According to GGA-PBEsol, ordered In0.5Ga0.5S [Pmn21] has a ρ_calc of 4.850 g cm⁻³, an average nearest-neighbor distance ⟨dNN⟩ of 2.382 Å, a lattice parameter along the a axis of 3.772 Å, a unit-cell parameter b of 4.442 Å, a unit-cell edge length c of 10.16 Å and an average nearest-neighbor distance at the 3-coordinate S site of 2.451 Å. At the GGA-PBE level, CdPt2Sr2 [Immm] (+6.75% shear strain between [100] and [010]) shows an electronic DOS in a window of about ±0.2 eV centered on the Fermi energy of 0.443 states/eV per atom. At the r²SCAN level, YTlS2 [R-3m] (on the lattice of TlBiS2) shows an average nearest-neighbor distance ⟨dNN⟩ of 2.911 Å and an average nearest-neighbor distance at the 6-coordinate Y site of 2.787 Å. At the PET-OMat-S+D3(BJ) (machine-learned potential) level, ordered Mg0.5Zn0.5O [P3m1] shows a cell volume per atom of 12.0 A^3/atom. At the PET-OMat-S (machine-learned potential) level, Ni2CoFe [R-3m] shows a frequency of the lowest Γ-point optical mode (negative values denote imaginary frequencies) of 98.53 1/cm. At the rev-vdW-DF2 level, Cr3WO12 [Pm] (+1.2% biaxial strain in the (001) plane) shows an energy difference ΔE with respect to the unstrained lattice of 0.893 meV atom⁻¹ and an average in-plane stress (σxx + σyy)/2 (tensile > 0) of 1.150 GPa. According to PBE+U, TiHfPb2O6 [Pmm2] has an average electron effective mass of 0.33 mₑ. According to GFN1-xTB (tight binding), Pb7Bi4Se13 [C2/m] (+1% uniaxial strain along [100]) has an energy difference ΔE with respect to the unstrained lattice of 0.378 meV atom⁻¹ and an axial stress under uniaxial loading (tensile positive) of 0.476 GPa. At the GGA-PBEsol level, Al2Mg2Ba [Cm] shows a cell volume per atom of 26.9 A^3/atom. At the GGA-PBE level, PdCdO2 [P4/mmm] shows a bulk modulus B0 of 125 GPa. According to PET-MAD-S 1.6 (machine-learned potential), Be3CdF8 [C2/m] has a ΔHf of -2.98 eV/atom. At the GGA-PBEsol level, Ni2PtMn3Sb3 [P3m1] (-2% biaxial strain in the (0001) plane) shows an electronic DOS in a window of about ±0.2 eV centered on the Fermi energy of 0.234 states/eV per atom, a DOS spin polarization near EF of 89.62 %, a maximum local spin moment of 3.605 Bohr magnetons, an energy difference ΔE with respect to the unstrained lattice of 8.084 meV atom⁻¹ and an average in-plane stress (σxx + σyy)/2 (tensile > 0) of -3.841 GPa. According to r²SCAN, NiTiGe2Si2 [C2] has an electronic DOS in a window of about ±0.2 eV centered on the Fermi energy of 0.527 states/eV per atom. At the GGA-PBE level, ThCr2Si2-type Ir2LuSi2 shows a computed electronic band gap of 0.00 eV. At the GGA-PBEsol level, Ga2Sr [P6/mmm] shows a ρ_calc of 4.964 g cm⁻³, an average nearest-neighbor distance ⟨dNN⟩ of 2.806 Å, a lattice parameter along the a axis of 4.324 Å, a unit-cell edge length c of 4.690 Å and an average nearest-neighbor distance at the 12-coordinate Sr site of 3.425 Å. When it is measured, a = 4.348, c = 4.736 Å (Guinier powder XRD). According to SevenNet-l3i5 (machine-learned potential), AlTi3O6 [R3] has a ΔHf of -2.89 eV/atom. At the optB88-vdW level, Pb2Cs2Cl3Br3 [P-4m2] (-1% biaxial strain in the (001) plane) shows a hole effective mass (harmonic mean over directions) of 0.149 mₑ. At the GGA-PBE level, rutile NbO2 [P42/mnm] shows a single-crystal elastic constant C33 of 346.0 GPa, a single-crystal elastic constant C44 of 92.16 GPa, a Poisson's ratio νH in the Hill approximation of 0.315, a longitudinal sound velocity vl (polycrystalline) of 7.978 km/s, a polycrystalline transverse sound velocity of 4.145 km/s and a θD from the mean sound velocity of 603.5 K. As measured, NbO2 (low-temperature phase (distorted rutile), I41/a) has a Debye temperature of 596 K (from elastic constants). As measured, NbO2 (tetragonal, I41/a) has a Poisson's ratio of 0.318 (298 K, Hill average from single-crystal constants, ultrasonic pulse), a longitudinal speed of sound of 7.832 km/s (296 K, Hill average from single-crystal constants, ultrasonic pulse) and a transverse speed of sound of 4.041 km/s (296 K, Hill average from single-crystal constants, ultrasonic pulse). At the GGA-PBE level, RbO4I [F-43m] (at 1.5 GPa) shows a lattice parameter along the a axis of 8.232 Å, a ρ_calc of 3.291 g cm⁻³, a d_min(Rb–first shell) of 3.405 Å, a maximum distance from Rb to its first-shell neighbors of 3.405 Å and a ΔV/V0 of -10.69 %. Experiment gives RbO4I (tetragonal, I41/a) at ambient pressure a density of 3.918 g/cm³ (given as specific gravity). According to WC, CoAs [P63mc] has an electronic DOS in a window of about ±0.2 eV centered on the Fermi energy of 0.877 states/eV per atom, an average Fermi velocity of 2.172 10⁵ m/s, a DOS spin polarization near EF of -25.89 % and a maximum local spin moment of 0.343 Bohr magnetons. At the r²SCAN level, cristobalite-type BPO4 (+1.5% biaxial strain in the (001) plane) shows an εzz (z normal to the (001) plane) of -0.836 %. According to HSEsol, In3SrNaP4 [P-43m] has a computed direct band gap of 0.805 eV. At the LDA level, a nanosheet of Bi2S3 (+6% uniaxial strain along a shortest lattice vector) shows an ionisation energy of 6.43 eV. According to PBE+D3(BJ), Bi3SbTe6 [Pm] (+4.5% biaxial strain in the (001) plane, other dimensions held) has an average in-plane stress (σxx + σyy)/2 (tensile > 0) of 3.403 GPa.